Task: estimate the PBEsol result for GaAl2B2N5 (Cm) (uniaxial strain ε = -1% along [001]).
Answer: a 14.99 Å, b-axis lattice constant 2.882 Å, length of lattice vector c 4.142 Å, density 4.157 g/cm^3, nearest-neighbor distance averaged over all atoms 1.685 Å and distance from nitrogen to the closest atom in its first coordination shell 1.563 Å

Task: estimate the PBEsol result for GeSi4C5 (P3m1).
Answer: a 3.108 Å, length of lattice vector c 12.73 Å, density 3.820 g/cm^3, nearest-neighbor distance averaged over all atoms 1.893 Å, distance from carbon to the closest atom in its first coordination shell 1.884 Å and maximum first-shell bond length around carbon 1.987 Å

Task: estimate the r2SCAN result for 2H-SiC (P6_3mc) ((0001) in-plane biaxial strain of +0.75%).
Answer: a 3.098 Å, length of lattice vector c 5.042 Å, density 3.177 g/cm^3, nearest-neighbor distance averaged over all atoms 1.894 Å, distance from carbon to the closest atom in its first coordination shell 1.894 Å and maximum first-shell bond length around carbon 1.899 Å
In the lab, unstrained SiC (2H (wurtzite), P63mc) shows a = 3.08, c = 5.05 Å. In the lab, unstrained SiC (2H, P63mc) shows a density of 3.214 g/cm³ (293 K).

Task: estimate the r2SCAN result for lisitsynite (KBSi2O6) (under 4.5 GPa).
Answer: a 4.591 Å, b-axis lattice constant 9.748 Å, length of lattice vector c 10.27 Å, density 2.921 g/cm^3, nearest-neighbor distance averaged over all atoms 1.634 Å and distance from potassium to the closest atom in its first coordination shell 2.589 Å
In the lab, KBSi2O6 (P212121) shows a = 4.704, b = 9.963, c = 10.435 Å (diffraction, on the paper's own axes).

Task: estimate the PBEsol result for V3Fe3Co2 (P-4m2).
Answer: a 4.011 Å, length of lattice vector c 5.641 Å, density 8.019 g/cm^3, nearest-neighbor distance averaged over all atoms 2.431 Å, distance from iron to the closest atom in its first coordination shell 2.421 Å and maximum first-shell bond length around iron 2.463 Å

Q: What does PBEsol give for WMoO6 (P2_1) (uniaxial strain ε = -2.25% along [010])?
A: The a is 3.914 Å, the b-axis lattice constant is 7.315 Å, the length of lattice vector c is 7.574 Å, the density is 5.755 g/cm^3, the nearest-neighbor distance averaged over all atoms is 1.771 Å and the distance from tungsten to the closest atom in its first coordination shell is 1.764 Å.

Task: estimate the PBE result for SiO2 (P6222).
Answer: a 5.107 Å, length of lattice vector c 5.588 Å, density 2.371 g/cm^3 and nearest-neighbor distance averaged over all atoms 1.623 Å
Experimentally, SiO2 (P6222) has a = 5.038, c = 5.46 Å (high-quartz) and a density of 2.53 g/cm³ (β-quartz).

Task: estimate the rVV10 result for MoSTe (P3m1).
Answer: a 3.401 Å, length of lattice vector c 26.63 Å, density 6.364 g/cm^3, nearest-neighbor distance averaged over all atoms 2.583 Å, distance from molybdenum to the closest atom in its first coordination shell 2.457 Å and maximum first-shell bond length around molybdenum 2.753 Å

Q: What does PBE give for Sr2HfZrO6 (I4/m) ((001) in-plane biaxial strain of -0.5%)?
A: The a is 5.768 Å, the length of lattice vector c is 8.386 Å, the density is 6.439 g/cm^3, the nearest-neighbor distance averaged over all atoms is 2.193 Å, the distance from oxygen to the closest atom in its first coordination shell is 2.081 Å and the maximum first-shell bond length around oxygen is 2.107 Å.

Task: estimate the PBEsol result for Mn6InGaC2 (Fm-3m) (FM).
Answer: a 7.625 Å, density 8.064 g/cm^3 and nearest-neighbor distance averaged over all atoms 2.064 Å

Task: estimate the PBE result for InGa3Al2P6 (Cm).
Answer: a 20.51 Å, b-axis lattice constant 3.944 Å, length of lattice vector c 6.832 Å, density 3.592 g/cm^3, nearest-neighbor distance averaged over all atoms 2.392 Å and β (conventional cell) 109.4 degrees

Q: What does PBE give for FeTaP2 (Pnma)?
A: The a is 5.347 Å, the b-axis lattice constant is 3.384 Å and the length of lattice vector c is 12.11 Å.

Task: estimate the PBE result for Ga2Al2GeO8 (Cm).
Answer: a 12.16 Å, b-axis lattice constant 2.995 Å, length of lattice vector c 9.389 Å, density 4.667 g/cm^3, nearest-neighbor distance averaged over all atoms 1.844 Å and β (conventional cell) 124.9 degrees

Q: What does r2SCAN give for PbBiSbTe4 (I-4m2) (under 4 GPa)?
A: The a is 6.140 Å, the length of lattice vector c is 12.25 Å, the density is 7.539 g/cm^3, the nearest-neighbor distance averaged over all atoms is 3.053 Å, the distance from tellurium to the closest atom in its first coordination shell is 3.029 Å and the maximum first-shell bond length around tellurium is 3.095 Å.

Q: What does PBE+U give for LiCr3Al8O17 (Cm)?
A: The a is 9.889 Å, the b-axis lattice constant is 5.734 Å, the length of lattice vector c is 12.08 Å and the β (conventional cell) is 105.8 degrees.

Q: What does PBE give for Ga7P4As2Sb (R3m) (-0.75% uniaxial strain along [0001])?
A: The a is 4.018 Å, the length of lattice vector c is 68.42 Å, the density is 4.600 g/cm^3, the nearest-neighbor distance averaged over all atoms is 2.416 Å, the distance from antimony to the closest atom in its first coordination shell is 2.567 Å and the maximum first-shell bond length around antimony is 2.663 Å.